First-principles data

r²SCAN gives cubic CrMo24W7 (Fm-3m, #225) a density of 12.12 g/cm³, an energy above competing phases of 22 meV/atom, a cohesive energy of 6.06 eV/atom and a states at Fermi level of 0.50 per eV per atom.
r2SCAN+rVV10 predicts that the (201) surface of Ca3PbTe4 (Cmmm) has an ionization potential of 5.12 eV.
HSE predicts that monoclinic RuAl16Ga7In8O48 (C2, #5) has a calculated band gap of 2.24 eV.
r2SCAN+rVV10 predicts that Al2SiTe (I-42d) has a net moment of 0.00 μB per atom.
r²SCAN predicts that NaYZn17 (R3m) has an energy of formation of -0.17 eV per atom.
HSE gives trigonal BiLa7Rb24Sb16O48 (P-3m1, #164) a calculated band gap of 3.81 eV.
HSE gives tetragonal HgRb2Cl2F2 (I4/mmm, #139) a calculated band gap of 3.59 eV.
a hybrid's calculation of manganese's light (HSE06 ΔSCF on r2SCAN+U's structure, scaled to measurement) gives MgO (Fm-3m) an energy of Mn²⁺'s emission of 1.637 eV.